compound  space group  system  functional  remark  result  experimental value
hcp Co(0001) surface  -  4.0 Å slab  DFT (LDA)  -  electron work function 3.83 eV  work function = 5.2 eV (single crystal, (0001) face, angle-resolved photoemission)
Y2CdP2Br2  R3m  -  DFT-PBEsol  -  C<sub>13</sub> 23.28 GPa; C<sub>33</sub> 51.18 GPa; C<sub>44</sub> 7.76 GPa; Hill-averaged Poisson ratio 0.390  -
rocksalt PbTe  Fm-3m, No. 225  -  MACE-MPA-0 (machine-learned potential)  -  Voigt–Reuss–Hill shear modulus 20.38 GPa; isotropic Young's modulus in the Voigt–Reuss–Hill (VRH) scheme 51.97 GPa; C<sub>11</sub> 91.38 GPa; C<sub>12</sub> 12.10 GPa; C<sub>44</sub> 12.61 GPa; Hill-averaged Poisson ratio 0.275  shear modulus = 21.1 GPa (rock salt, ultrasonic sound velocity), Young's modulus = 56 GPa (cubic, polycrystal, 293 K, isotropic average from single-crystal data), C11 = 108 GPa (303.2 K, measured by Houston et al.), C12 = 7.64 GPa (single crystal, 303.2 K), C44 = 13 GPa (302 K, ultrasonic pulse-echo), Poisson's ratio = 0.27 (cubic, polycrystal, 293 K)
diamond cubic Si  -  -  DFT-PBEsol  -  highest zone-center phonon frequency of the computed cell 508.2 cm^-1  -
Ga<sub>3</sub>Al<sub>2</sub>P<sub>2</sub>As<sub>3</sub>  Imm2, No. 44  Fe<sub>Ga</sub> (site 2 of 2), 6.67% Fe doping  rSCAN  -  net spin magnetisation per cell 5 Bohr magnetons; largest local magnetic moment (spin contribution) 3.437 Bohr magnetons  -
Ti<sub>2</sub>S<sub>3</sub>Se  P3m1, No. 156  neutral V<sub>Ti</sub> (next to 6 S), simulation box of 24 atoms  PBE+D3(BJ)  doubtful: the average over energy may be far from the value at the Fermi level itself, and can even change the other way  DOS within ~0.4 eV of E<sub>F</sub> 0.423 states/eV per atom  -
TiNiSi(100) surface  P4/nmm, No. 129  5.4 Å slab  DFT-PBE  -  surface energy per unit area 2.34 J/m^2  -
ZrN  I4/mmm, No. 139  neutral H<sub>i</sub>, biaxially strained by -0.75% in the (001) plane, cell of 32 atoms  DFT (LDA)  -  DOS within ~0.4 eV of E<sub>F</sub> 0.303 states/eV per atom  -